Computed values

With DFT (PBE), we obtain for 24R-ZnS (space group R3m) (+1.5% biaxial strain in the (11-20) plane) a volume of 20.6 Å³/atom. Experimentally, unstrained ZnS (10-layer polytype, P63mc) has a volume of 19.76 Å³/atom (diffraction).